First-principles data

crystal	symmetry	case	theory	remark	result	observed
Mn2Al	I4/mmm	-	r2SCAN, from the Fermi surface	-	average Drude plasma frequency 4.08 eV	-
Y3Pd2	P4/mbm	(100) surface	r2SCAN meta-GGA	-	γ_surf 1.11 J m⁻²	-
NaCl-type MnTe (100)	-	-	HSE06, as a correction to r2SCAN+rVV10	about 0.5 eV more on a face of like energy; a learned potential puts a cut that couldn't be used 0.05 J/m² lower	ionization potential from the HSE06 hybrid functional 4.56 eV; electron affinity (EA) from the HSE06 hybrid functional 3.63 eV	MnTe (P63mc): ionisation energy 5 eV (film, UPS work function plus XPS valence-band maximum)
MgZrN2	P3m1	-	r2SCAN meta-GGA	-	mass density 4.69 g/cm^3; cohesive energy 5.76 eV/atom	-
Cs3Mo2O24S6V	P-3, No. 147	-	r2SCAN+U	-	mean atomic volume 15.8 Å³/atom	-
Cu17S10Te3	C2, No. 5	-	r2SCAN meta-GGA	-	shear modulus of elasticity 22 GPa; E-modulus 60 GPa	-
Nb2PdS4	R-3m, No. 166	-	r2SCAN+rVV10	-	mass density 5.68 g/cm^3; formation energy with respect to competing phases 61 meV per atom; cohesive energy 5.38 eV/atom; density of states at the Fermi level 0.47 per eV per atom	-
AsSe3Tb3	Pm-3m, No. 221	-	r2SCAN+rVV10	4f moments left out	total magnetic moment per atom 0.00 Bohr magnetons per atom	-